Compound; Symmetry; System; measured; Functional; Remark; Result
Cs2AuBi; Cmcm, no. 63; -; -; PET-OMAD-S (machine-learned potential); -; heat of formation -0.42 eV per atom
NaBiSeTe; R3m, no. 160; -; -; r2SCAN; -; heat of formation -0.75 eV per atom
Pb2CdSeSTe; Cm; -; -; AM05; doubtful: it includes the strain energy of another functional's geometry; heat of formation -0.42 eV per atom
Sc3O; R-3c, no. 167; -; -; SevenNet-0 (machine-learned potential); -; volume 18.0 Å^3/atom
Ti4CoIrAl4; P-1, no. 2; -; -; r2SCAN; -; magnetic moment 0.25 μ_B/atom
Heusler LiPd2Ge; Fm-3m; -; -; PBEsol; -; volume 13.4 Å^3/atom
PtV2S4Se2; C2/m, no. 12; lattice parameters set to PtNb2S4Se2 values; -; vdW-DF-C09; -; density of states N(E) averaged over approximately E_F ± 0.2 eV 0.218 states/eV per atom
InAlP2; P3m1, no. 156; pressurized to 1 GPa; In0.5Al0.5P (zincblende random alloy, F-43m): smallest direct gap = 2.6 eV (film, low-temperature optical absorption); DD-r2SCANH; -; calculated energy band gap 2.30 eV